Crystal & Space group & System & Functional & Result & measured \\
\hline
Ti3Sn & No. 221 & - & DFT-PBEsol & ρ 6.263 g cm⁻³; average nearest-neighbour interatomic distance 2.908 Å; unit-cell parameter a 4.112 Å; ⟨d⟩ from the Sn site to its 12 NNs 2.908 Å & Ti3Sn (P63/mmc): density 6 g/cm³ \\
CuZnO2 & No. 115 & - & DFT-PBE & ρ 5.517 g cm⁻³; average nearest-neighbour interatomic distance 1.989 Å; unit-cell parameter a 3.208 Å; c-axis lattice parameter 4.708 Å; ⟨d⟩ from the Cu site to its 4 NNs 1.990 Å & - \\
FeNbTe3 & No. 11 & ferromagnetic (010) planes stacked antiferromagnetically & PBE+D3(BJ) & ρ 7.357 g cm⁻³; average nearest-neighbour interatomic distance 2.638 Å & - \\
Cr2Se2Te & No. 160 & - & rev-vdW-DF2 & ρ 6.083 g cm⁻³; average nearest-neighbour interatomic distance 2.584 Å; unit-cell parameter a 3.679 Å; c-axis lattice parameter 27.21 Å; ⟨d⟩ from the Cr site to its 6 NNs 2.613 Å & - \\
ScCo2Si2 & I4/mmm & - & DFT-PBEsol & ρ 5.487 g cm⁻³; average nearest-neighbour interatomic distance 2.352 Å; unit-cell parameter a 3.729 Å; c-axis lattice parameter 9.534 Å; ⟨d⟩ from the Sc site to its 16 NNs 2.958 Å & - \\
LaAg & No. 221 & - & DFT-PBEsol & ρ 7.745 g cm⁻³; average nearest-neighbour interatomic distance 3.251 Å; unit-cell parameter a 3.754 Å; ⟨d⟩ from the Ag site to its 8 NNs 3.251 Å & a = 3.78 Å (CsCl type, 298 K) \\
VWO5 & I4mm & - & DFT-PBE & ρ 4.418 g cm⁻³; average nearest-neighbour interatomic distance 1.831 Å; unit-cell parameter a 5.130 Å; c-axis lattice parameter 8.993 Å; ⟨d⟩ from the V site to its 5 NNs 1.836 Å & - \\
half-Heusler HfPtGe & - & - & DFT (LDA) & ρ 13.26 g cm⁻³; average nearest-neighbour interatomic distance 2.628 Å; unit-cell parameter a 6.068 Å; ⟨d⟩ from the Hf site to its 4 NNs 2.628 Å & - \\
YScO3 & No. 62 & - & DFT-PBE & ρ 4.825 g cm⁻³; average nearest-neighbour interatomic distance 2.132 Å; unit-cell parameter a 5.741 Å; b-axis lattice constant 7.994 Å; c-axis lattice parameter 5.454 Å; shortest distance between scandium and a neighbouring atom 2.093 Å & density 4.931 g/cm³ (perovskite, from unit-cell volume) \\
α-NaS & - & - & DFT-PBEsol & ρ 2.085 g cm⁻³; average nearest-neighbour interatomic distance 2.505 Å; unit-cell parameter a 7.594 Å; c-axis lattice parameter 5.267 Å; shortest distance between sodium and a neighbouring atom 2.830 Å & density 2.01 g/cm³ (α, Na2O2 type), a = 7.629, c = 5.394 Å (α, Na2O2 type, X-ray diffraction) \\
YVO3 & No. 194 & - & DFT-PBE & ρ 4.914 g cm⁻³; average nearest-neighbour interatomic distance 2.049 Å; unit-cell parameter a 3.458 Å; c-axis lattice parameter 12.26 Å; ⟨d⟩ from the V site to its 5 NNs 1.996 Å & - \\
ZrTlAlAs2 & No. 115 & - & DFT-PBEsol & ρ 5.979 g cm⁻³; average nearest-neighbour interatomic distance 2.735 Å; unit-cell parameter a 4.087 Å; c-axis lattice parameter 7.854 Å; ⟨d⟩ from the Zr site to its 8 NNs 2.778 Å & - \\
Al4P3As & Amm2 & - & DFT-PBE & ρ 2.663 g cm⁻³; average nearest-neighbour interatomic distance 2.395 Å; unit-cell parameter a 3.933 Å; b-axis lattice constant 7.865 Å; c-axis lattice parameter 11.12 Å; ⟨d⟩ from the As site to its 4 NNs 2.448 Å & - \\
NiAs-type MoN & No. 194 & - & DFT-PBE & ρ 8.997 g cm⁻³; average nearest-neighbour interatomic distance 2.175 Å; unit-cell parameter a 2.919 Å; c-axis lattice parameter 5.502 Å; ⟨d⟩ from the Mo site to its 6 NNs 2.175 Å & MoN (hexagonal): density 9.2 g/cm³ (298 K) \\
rock salt RbBr & No. 225 & -2% [001] uniaxial strain & DFT-PBEsol & ρ 3.451 g cm⁻³; average nearest-neighbour interatomic distance 3.363 Å; distance from rubidium to the closest atom in its first coordination shell 3.363 Å; longest Rb–X distance (X = first-shell neighbor) 3.440 Å; mean transverse strain ε_trans 0.232 % & unstrained RbBr (Fm-3m): density 3.36 g/cm³ \\
Fe2Co4TlGa & No. 166 & - & DFT-PBE & ρ 10.07 g cm⁻³; average nearest-neighbour interatomic distance 2.443 Å; unit-cell parameter a 4.140 Å; c-axis lattice parameter 20.70 Å; ⟨d⟩ from the Fe site to its 14 NNs 2.723 Å & - \\
BaZrTe3 & No. 194 & - & DFT-PBEsol & ρ 6.183 g cm⁻³; average nearest-neighbour interatomic distance 3.065 Å; unit-cell parameter a 7.642 Å; c-axis lattice parameter 6.492 Å; ⟨d⟩ from the Te site to its 2 NNs 2.874 Å & - \\
Sc2Y3B3N8 & No. 6 & - & DFT-PBEsol & ρ 3.933 g cm⁻³; average nearest-neighbour interatomic distance 1.789 Å; unit-cell parameter a 6.023 Å; b-axis lattice constant 3.727 Å; c-axis lattice parameter 9.427 Å; lattice angle β of the conventional cell 91.01 ° & - \\
PtSi & No. 186 & - & DFT-PBE & ρ 9.481 g cm⁻³; average nearest-neighbour interatomic distance 2.344 Å; unit-cell parameter a 3.592 Å; c-axis lattice parameter 6.995 Å; shortest distance between platinum and a neighbouring atom 2.344 Å & PtSi (Pnma): density 12.4 g/cm³ (300 K) \\
LiH2AlCO5 & No. 74 & - & DFT (LDA) & ρ 2.442 g cm⁻³; average nearest-neighbour interatomic distance 1.313 Å; unit-cell parameter a 5.504 Å; b-axis lattice constant 6.704 Å; c-axis lattice parameter 9.431 Å; ⟨d⟩ from the Li site to its 6 NNs 2.276 Å & - \\
Li2BiVO6 & No. 83 & - & DFT-r2SCAN & ρ 5.527 g cm⁻³; average nearest-neighbour interatomic distance 1.989 Å; unit-cell parameter a 5.313 Å; c-axis lattice parameter 3.936 Å; ⟨d⟩ from the V site to its 6 NNs 1.893 Å & - \\
BaAl2HfO6 & No. 155 & - & DFT-PBE & ρ 6.926 g cm⁻³; average nearest-neighbour interatomic distance 2.013 Å; unit-cell parameter a 5.393 Å; c-axis lattice parameter 13.30 Å; ⟨d⟩ from the Hf site to its 3 NNs 2.055 Å & - \\
anti-Ruddlesden-Popper Ca4Sb2O & No. 139 & - & DFT-PBE & ρ 3.836 g cm⁻³; average nearest-neighbour interatomic distance 2.697 Å; unit-cell parameter a 4.711 Å; c-axis lattice parameter 16.38 Å; ⟨d⟩ from the Sb site to its 9 NNs 3.306 Å & a = 4.677, c = 16.342 Å (diffraction) \\
Mg2Pb4S5Se & No. 156 & - & DFT-PBE & ρ 4.868 g cm⁻³; average nearest-neighbour interatomic distance 2.665 Å; unit-cell parameter a 4.259 Å; c-axis lattice parameter 24.24 Å; ⟨d⟩ from the Pb site to its 4 NNs 2.875 Å & - \\
ScB2N3 & Fmm2 & - & r²SCAN+rVV10 & ρ 3.044 g cm⁻³; average nearest-neighbour interatomic distance 1.543 Å; unit-cell parameter a 5.786 Å; b-axis lattice constant 8.461 Å; c-axis lattice parameter 4.840 Å; ⟨d⟩ from the Sc site to its 3 NNs 2.049 Å & - \\
Hf5Si3 & P63/mcm & - & DFT-PBEsol & ρ 11.20 g cm⁻³; average nearest-neighbour interatomic distance 2.700 Å; unit-cell parameter a 7.831 Å; c-axis lattice parameter 5.454 Å; average first-shell bond length around the Hf site 3.059 Å & density 10.8 g/cm³ (D8_8, possibly stabilised by C, N, O or B impurities, X-ray density), a = 7.89, c = 5.558 Å (Mn5Si3 type) \\
Co3NiSi4 & No. 146 & - & DFT-PBE & ρ 6.572 g cm⁻³; average nearest-neighbour interatomic distance 2.325 Å; unit-cell parameter a 6.277 Å; c-axis lattice parameter 7.727 Å; ⟨d⟩ from the Ni site to its 13 NNs 2.545 Å & - \\
ScIn2AlN4 & No. 69 & - & DFT-PBE & ρ 6.406 g cm⁻³; average nearest-neighbour interatomic distance 2.188 Å; unit-cell parameter a 6.334 Å; b-axis lattice constant 9.066 Å; c-axis lattice parameter 12.91 Å & - \\
YLuGa2O6 & No. 121 & - & DFT-PBE & ρ 7.458 g cm⁻³; average nearest-neighbour interatomic distance 2.026 Å; unit-cell parameter a 5.400 Å; c-axis lattice parameter 7.625 Å; ⟨d⟩ from the Ga site to its 6 NNs 1.967 Å & - \\
WSO6 & No. 123 & - & DFT-PBE & ρ 5.215 g cm⁻³; average nearest-neighbour interatomic distance 1.783 Å; unit-cell parameter a 3.739 Å; c-axis lattice parameter 7.104 Å; ⟨d⟩ from the S site to its 6 NNs 1.793 Å & - \\
Na6NAs & P-6m2 & - & DFT-PBEsol & ρ 2.260 g cm⁻³; average nearest-neighbour interatomic distance 2.655 Å; unit-cell parameter a 4.799 Å; c-axis lattice parameter 8.357 Å; average first-shell bond length around the Na site 2.950 Å & - \\
V3InO6 & No. 146 & - & DFT-PBE & ρ 2.607 g cm⁻³; average nearest-neighbour interatomic distance 1.773 Å; unit-cell parameter a 6.070 Å; c-axis lattice parameter 21.78 Å; ⟨d⟩ from the In site to its 3 NNs 2.130 Å & - \\